Calculated properties

PBE gives ZrSi2NbN4 (Cmmm, orthorhombic) a volume of 11.1 Å³ per atom.

LDA predicts that NbW2C2N (P3m1, trigonal) ((0001)-plane biaxial strain: +3%, cell clamped out of plane) has a mean distance to the nearest neighbour of 2.211 Å, a shortest distance from N to its first shell of neighbours of 2.201 Å and a longest distance from N to its first shell of neighbours of 2.284 Å.

PBE predicts that IrPd3Si4 (Pm, monoclinic) has a volume of 14.9 Å³ per atom.

r2SCAN+rVV10 gives In2GaAlSb4 (I-4) a calculated smallest direct gap of 0.672 eV.

LDA predicts that CrMoS6 (P4/mmm, tetragonal) (pressurized to 4 GPa) has a spin polarisation near the Fermi level of 12.69 % and a largest spin moment on one atom of 0.380 μB.

PBE gives Gd2O3 (Ia-3) a lattice constant a of 10.85 Å, a density of 7.533 g/cm³ and a mean distance to the nearest neighbour of 2.305 Å. Experimentally, it has a = 10.813 Å and a density of 7.41 g/cm³ (288 to 298 K).

LDA gives PtNi3GeSi3 (Pm, monoclinic) (-1.5% uniaxial deformation along [001]) a density of states within about 0.2 eV of the Fermi level of 0.311 states/eV per atom.

HSE06@PBE gives Mg2Hg2Se3Te (Cm, monoclinic) a calculated smallest direct gap of 0.990 eV.

PBE predicts that AuAg8In2Sb (Amm2, orthorhombic) (biaxially strained by -0.8% in the (001) plane) has a density of states within about 0.4 eV of the Fermi level of 0.314 states/eV per atom, an energy relative to the unstrained cell of 0.607 meV/atom and a mean in-plane stress, positive in tension of -0.713 GPa.

TPSS gives klockmannite CuSe (P63/mmc) a calculated band gap of 0.00 eV.

rigid-ion Morse (force field) predicts that SrAl2ZrO6 (Imm2) (remark: without LO-TO splitting) has a highest zone-center phonon of 884 cm⁻¹.

PBE predicts that MnRuCo2Pb2 (P-3m1, trigonal) has a lattice constant a of 4.410 Å, a lattice constant c of 5.677 Å, a density of 11.95 g/cm³, a mean distance to the nearest neighbour of 2.676 Å, a shortest distance from Pb to its first shell of neighbours of 2.634 Å and a longest distance from Pb to its first shell of neighbours of 3.049 Å.

LDA gives WCrO4 (Immm, orthorhombic) ([001], [010] shear strain component = +1.5%) a magnetic moment of 0.00 μB per atom.

PET-OMat-S (machine-learned potential) gives AgAuNi2In8 (P422, tetragonal) a formation energy of -0.07 eV per atom.

LDA predicts that ScAgO3 (Pm-3m, cubic) (remark: doubtful) has a density of states within about 0.2 eV of the Fermi level of 0.270 states/eV per atom.

PBE predicts that CuAu-ordered GaAs0.5Sb0.5 (under uniaxial strain of +4.5% in the [001] direction, other dimensions fixed) (remark: doubtful) has a uniaxial stress, positive in tension of 3.546 GPa.

PBEsol predicts that Sn2SiC (Cm) has a formation energy of 0.34 eV per atom.

PBE gives K2TaNbO6 (R3m) (+3% biaxial strain in the (0001) plane) (remark: doubtful) a hole mass (harmonic mean over directions) of 1.700 m_e.

PBEsol gives Y2Tl5In (I4/mmm, tetragonal) (remark: doubtful: it includes the strain energy of another functional's geometry) a formation energy of -0.32 eV per atom.

PBE+D3(BJ) predicts that ZrPtS4 (P2/m, monoclinic) (+2% uniaxial deformation along [001]) has a calculated band gap of 0.59 eV.

HSE06 gives cesium trifluorostannate (Pm-3m, cubic) a calculated smallest direct gap of 2.211 eV.

PBE predicts that Al7CCl12 (R-3, rhombohedral) (pressurized to 8 GPa) has a density of states within about 0.4 eV of the Fermi level of 0.221 states/eV per atom.

r2SCAN gives CdGePAs (R3m) (-3% uniaxial strain along [0001], other dimensions held) a density of states within about 0.2 eV of the Fermi level of 0.299 states/eV per atom.

PET-MAD-S 1.6 (machine-learned potential) predicts that Al5NP2As2 (R3m) has a bulk modulus of 86 GPa.

SevenNet-l3i5 (machine-learned potential) gives Li2Zn2GaSb (Pm, monoclinic) (biaxially strained by -1.2% in the (001) plane) a volume of 18.4 Å³ per atom.

PBE predicts that FeNi (Pm-3m) (on the lattice of FePd) has a mean distance to the nearest neighbour of 2.640 Å and a mean distance from the Ni site to its 8 nearest neighbours of 2.640 Å.

r2SCAN+rVV10 predicts that beryllium (P6_3/mmc, hexagonal) (pressurized to 8 GPa) has a volume of 7.5 Å³ per atom. As measured, Be (P63/mmc) at ambient pressure has a volume of 8.11 Å³/atom (diffraction).

PBEsol predicts that Ru9Pt (P-6m2) (-0.5% biaxial strain in the (10-10) plane) has a density of states within about 0.2 eV of the Fermi level of 0.844 states/eV per atom, an energy relative to the unstrained cell of 1.462 meV/atom and a mean in-plane stress, positive in tension of -3.477 GPa.

PBE gives Mo3ReS8 (Imm2, orthorhombic) a density of states within about 0.4 eV of the Fermi level of 0.238 states/eV per atom.

r2SCAN predicts that PbSi3C2Ge2 (Cmm2, orthorhombic) (-1% uniaxial deformation along [001]) has a volume of 16.8 Å³ per atom.

LDA (VWN) gives TaSnPtS6 (P3m1, trigonal) (-3% uniaxial deformation along [1-100]) a density of states within about 0.2 eV of the Fermi level of 0.222 states/eV per atom.

AM05 predicts that Na2TaNbO6 (R3, rhombohedral) ((0001)-plane biaxial strain: +2%, cell clamped out of plane) (remark: doubtful) has a hole mass (harmonic mean over directions) of 2.962 m_e.